{"compound": "Co1 Fe1 Si4", "space_group": "R-3m", "system": "-2.4% uniaxial strain along [1-100]", "method": "PET-OMat-S (machine-learned potential)", "E_strained − E_unstrained [meV atom⁻¹]": 3.985, "uniaxial stress (+ tensile, − compressive) [GPa]": -4.115}
{"compound": "Ni1 Si8 Ti7", "space_group": "Cm", "system": "-0.8% biaxial strain in the (100) plane", "method": "DFT (PBE)", "mean atomic volume [A^3/atom]": 14.6}
{"compound": "defect chalcopyrite zinc gallium sulfide", "system": "-1% uniaxial strain along [100]", "method": "DFT (PBEsol)", "mean atomic volume [A^3/atom]": 20.3}
{"compound": "2H-tungsten disulphide", "system": "+3% biaxial strain in the (0001) plane", "method": "r²SCAN+rVV10", "mean atomic volume [A^3/atom]": 19.0, "experiment": "unstrained WS2 (P63/mmc): volume = 17.68 Å³/atom (diffraction)"}